PBE+D3 gives AuCuClI in Pmm2, No. 25 a calculated minimum vertical band gap of 0.201 eV.

When AlAs (F-43m) is measured, the smallest direct gap is 3.0 eV (approximate). B3PW91 predicts that zinc-blende AlAs in F-43m, No. 216 has a calculated minimum vertical band gap of 3.289 eV.

Measurements on unstrained La2Ti2O7 (layered perovskite, P21) find a band gap of 4.05 eV (powder, UV-Vis diffuse reflectance). HSE06 gives La2Ti2O7 in Cmc21 (+3.6% shear strain between [010] and [100]) a calculated minimum vertical band gap of 4.576 eV.

PBE0 predicts that ZrSiC2 in P63mc has a calculated minimum vertical band gap of 2.291 eV.

PBEsol gives Ti2ZrSr3O9 in P4/mmm, No. 123 (+2% (110) biaxial strain, out-of-plane dimension fixed) a calculated minimum vertical band gap of 1.946 eV.

B3LYP predicts that ZrHf2SiO8 in I-4m2, No. 119 has a calculated minimum vertical band gap of 6.249 eV.

HSEsol gives an ultrathin sheet of ordered Sn0.5Ge0.5O (uniaxially strained by +2.4% along a shortest lattice vector, transverse dimensions unchanged) a calculated minimum vertical band gap of 4.022 eV.

PBEsol gives SnBi2PbO6 in R32, No. 155 (under 5 GPa) a calculated minimum vertical band gap of 0.695 eV.

Measurements on SrO (NaCl structure, Fm-3m) find a smallest direct gap of 5.79 eV (2 K, at X). PBE+D4 gives SrO in P4/nmm a calculated minimum vertical band gap of 2.877 eV.

PBEsol+D3(BJ) gives a sheet of Ga2NCl a calculated minimum vertical band gap of 2.295 eV.

Measurements on unstrained BaO (NaCl type, Fm-3m) find a smallest direct gap of 3.98 eV (single crystal, 2 K, direct gap at X point). PBE0+SOC gives NiAs-type BaO in P63/mmc (-0.5% biaxial strain in the (0001) plane) a calculated minimum vertical band gap of 4.561 eV.

Measurements on unstrained Se (P3221) find a smallest direct gap of 1.95 eV (at an unstated temperature). PBEsol+D3 gives t-Se (+1.6% (0001) biaxial strain) a calculated minimum vertical band gap of 0.384 eV.

As measured, unstrained TiBaO3 (tetragonal, P4mm) has a smallest direct gap of 3.13 eV (single crystal, 298 K, from k^2 extrapolation, optical absorption edge). GW (G0W0@PBE) gives tetragonal perovskite TiBaO3 (+2% (001) biaxial strain) a calculated minimum vertical band gap of 3.347 eV.

PBEsol gives GeSi2N4 in P21/m (+1.6% biaxial strain in the (001) plane, other dimensions held) a calculated minimum vertical band gap of 3.168 eV.

r2SCAN+rVV10 predicts that CdSnO2 in P4mm, No. 99 (lattice fixed to that of SnZnO2) has a calculated minimum vertical band gap of 1.215 eV.

Experiment gives Mg0.4Zn0.6O (alloy, wurtzite, P63mc) an optical gap of 4.35 eV (film, 298 K, direct-gap plot, excitonic edge, barrier layer, optical transmittance). HSE06@PBE gives ordered Mg0.4Zn0.6O in Imm2, No. 44 (-0.5% (001) biaxial strain) a calculated minimum vertical band gap of 3.222 eV.